Calculated properties

When Zr2LaNaO6 (P4/mmm) is calculated with MACE-MPA-0 (machine-learned potential), the atomic volume is 14.4 Å³ per atom.

When In2SbAsS6Se2 (P1) is calculated with DFT (PBEsol), the atomic volume is 26.9 Å³ per atom.

When In6CoLa (P4/mmm) is calculated with PET-OMat-S (machine-learned potential), the atomic volume is 24.8 Å³ per atom.

When Al5P2AsSb2 (R3m) (R3m order with 29% unlike pairs) is calculated with r2SCAN meta-GGA, the atomic volume is 24.4 Å³ per atom.

When Co2Ru2NbTi (Imm2) (+0.75% (010) biaxial strain) is calculated with HSE12s, the atomic volume is 13.7 Å³ per atom.

When Mg6La2SiGe (Amm2) is calculated with DFT (PBEsol), the atomic volume is 23.8 Å³ per atom.

When TiTa2Sr3O9 (P-3m1) is calculated with DFT (PBEsol), the atomic volume is 12.6 Å³ per atom.

When Mn9Sc2Tb3Si7 (Pm) is calculated with DFT (PBE), the atomic volume is 15.7 Å³ per atom.

When CdPd5Zn2 (I4/mmm) is calculated with DFT (PBEsol), the atomic volume is 14.8 Å³ per atom.

When MnRh3As4 (Pm) is calculated with HSE06 hybrid DFT, the atomic volume is 15.8 Å³ per atom.

When rocksalt strontium oxide is calculated with HSE06 hybrid DFT, the atomic volume is 17.2 Å³ per atom. When it is measured, the volume is 17.01 Å³/atom (diffraction).

When D022 Pd3Ta (+2.4% strain applied along the [100] axis) is calculated with r2SCAN meta-GGA, the atomic volume is 15.3 Å³ per atom. When unstrained Pd3Ta (I4/mmm) is measured, the volume is 15.01 Å³/atom (diffraction).

We ran PET-OMat-S+D3(BJ) (machine-learned potential) on C14H4Br10 (P-1) (at 3 GPa) and found that its atomic volume is 15.0 Å³ per atom. Experiment gives C14H4Br10 (P-1) at ambient pressure a volume of 17.65 Å³/atom (273 K, diffraction).

When Zr4BN3 (Pm-3m) (at p = 8 GPa) is calculated with HSE06 hybrid DFT, the atomic volume is 12.1 Å³ per atom.

We ran r2SCAN meta-GGA on VFeCoGa (P4222) (remark: doubtful: the cells may be in different spin or electronic states, so their differences needn't come from the stated change) and found that its atomic volume is 11.9 Å³ per atom.

When Nb2TiSi2 (P4/mbm) is calculated with r2SCAN meta-GGA, the atomic volume is 15.5 Å³ per atom.

When Ta11Cr (Cmmm) is calculated with MACE-MPA-0 (machine-learned potential), the atomic volume is 17.6 Å³ per atom.

We ran TPSS on InGaN2 (Pmc21) and found that its atomic volume is 13.7 Å³ per atom.

We ran DFT (PBEsol) on Ge7S5Se2 (R-3m) and found that its atomic volume is 19.7 Å³ per atom.

When SnPt (Pm-3m) is calculated with MACE-MPA-0 (machine-learned potential), the atomic volume is 19.4 Å³ per atom. Experiment gives SnPt (P63/mmc) a volume of 19.91 Å³/atom (diffraction).

We ran DFT (PBEsol) on BiAu2Sr2 (Cmmm) and found that its atomic volume is 27.4 Å³ per atom.

We ran r2SCAN meta-GGA on AlNi2Pd2 (I4/mmm) and found that its atomic volume is 12.9 Å³ per atom.

When Rh2O3(II)-type indium oxide is calculated with DFT-LDA, the atomic volume is 12.2 Å³ per atom. When In2O3 (R-3c) is measured, the volume is 12.61 Å³/atom (diffraction).

We ran HSE12s on cubic CuLaO3 (at p = 16 GPa) and found that its atomic volume is 10.4 Å³ per atom. When CuLaO3 (P4/mmm) at ambient pressure is measured, the volume is 11.59 Å³/atom (diffraction).